Computed values

Crystal & Space group & Case & Theory & Remark & Result & lab value \\
\hline
SnSiO4 & Pmmm & - & DFT-PBE & - & distance from Sn to its farthest first-shell neighbor 2.097 Å & - \\
α-Ta & - & - & DFT-PBE & - & V/N 18.2 Å³ per atom & volume = 18.01 Å³/atom (diffraction) \\
Si4Ge3Sn & Pm & -2% biaxial strain in the (001) plane & DFT-PBEsol & - & distance from Sn to its farthest first-shell neighbor 2.589 Å; ε_⊥ (normal to the (001) plane) 1.177 % & - \\
GeHg2SnO5 & P3m1, No. 156 & - & revPBE+D3(BJ) & - & D(E) averaged from about 0.2 eV below to about 0.2 eV above E_F 0.167 states/eV per atom & - \\
AlB3N3P & P3m1, No. 156 & - & PBE+D3(BJ) & - & enthalpy of formation -0.18 eV per atom & - \\
YFeO3 & P63/mmc & - & DFT-PBEsol & not the ground state & D(E) averaged from about 0.2 eV below to about 0.2 eV above E_F 0.494 states/eV per atom; spin polarization near the Fermi level 26.88 %; maximum site-projected spin moment 3.147 Bohr magnetons & - \\
GaAl3Sb4 & Pmm2, No. 25 & - & DFT (LDA) & doubtful: the k-mesh, or the interpolation on it, may be too coarse & D(E) averaged from about 0.2 eV below to about 0.2 eV above E_F 0.592 states/eV per atom & - \\
L12 PtFe3 & Pm-3m, No. 221 & - & DFT-PBE & - & V/N 13.0 Å³ per atom & volume = 14.49 Å³/atom (diffraction) \\
monoclinic HfO2 & P21/c & +1.5% biaxial strain in the (001) plane & DFT-PBE & - & distance from Hf to its farthest first-shell neighbor 2.286 Å; ε_⊥ (normal to the (001) plane) -1.266 % & - \\
ZrNbFe4 & F-43m, No. 216 & - & DFT-PBE & - & D(E) averaged from about 0.2 eV below to about 0.2 eV above E_F 1.155 states/eV per atom; spin polarization near the Fermi level -31.77 %; maximum site-projected spin moment 1.693 Bohr magnetons & - \\
Y2BiO2 & I4/mmm, No. 139 & - & PET-OMAD-S (machine-learned potential) & - & V/N 19.6 Å³ per atom & - \\
Zr2SeS & Imm2 & - & PET-MAD-S 1.6 (machine-learned potential) & - & enthalpy of formation -1.71 eV per atom & - \\